DFT results

r2SCAN predicts that CdAsP (space group I2₁2₁2₁, No. 24) has an average volume per atom of 23.9 A^3/atom.
r2SCAN gives Hf₂S₃ (space group C2/m, No. 12) an average volume per atom of 19.8 A^3/atom.
r2SCAN predicts that WLiO₃ (space group R3c, No. 161) has an average volume per atom of 10.4 A^3/atom.
r2SCAN predicts that Ti₃SbN (space group Pm-3m, No. 221) has an average volume per atom of 14.8 A^3/atom.
As measured, TiSe (Pnma) has a volume of 17.56 Å³/atom (diffraction). r2SCAN gives TiSe (space group Pnma) an average volume per atom of 17.6 A^3/atom.
r2SCAN predicts that Pd2Se (space group Pnma) has an average volume per atom of 16.6 A^3/atom.
Experimentally, TiSi2 (Fddd) has a volume of 14.14 Å³/atom (diffraction). r2SCAN gives C49 TiSi₂ an average volume per atom of 14.2 A^3/atom.
r2SCAN+U predicts that YFeW2O8 (space group P-1) has an average volume per atom of 12.0 A^3/atom.
r2SCAN gives InAu₂Ag₂ (space group C2/m, No. 12) an average volume per atom of 18.1 A^3/atom.
r2SCAN+rVV10 gives Rb₃Te₂S (space group P-62m, No. 189) an average volume per atom of 42.1 A^3/atom.
r2SCAN gives CoMn₃ (space group Cmcm, No. 63) an average volume per atom of 12.9 A^3/atom.
r2SCAN+U+rVV10 gives MoV₃O₆ (space group R3, No. 146) an average volume per atom of 10.5 A^3/atom.
r2SCAN predicts that CaB₄ (space group P4/mbm, No. 127) has an average volume per atom of 10.4 A^3/atom.
As measured, FeSrO2 (P4/mmm) has a volume of 13.84 Å³/atom (diffraction). r2SCAN gives infinite-layer FeSrO₂ an average volume per atom of 13.7 A^3/atom.
HSE06 gives AgCsP₂O₆ (space group P2₁/c, No. 14) an average volume per atom of 17.1 A^3/atom.
r2SCAN+U gives IrFeO₄ (space group Cmmm, No. 65) an average volume per atom of 10.6 A^3/atom.